Computed values

When Li2MgGeO4 (Pmn21) is calculated with HSE06 hybrid DFT, the calculated band gap is 5.87 eV. Measurements on it find a band gap of 5.47 eV (orthorhombic Pmn2_1, powder, 300 K, diffuse reflectance spectroscopy).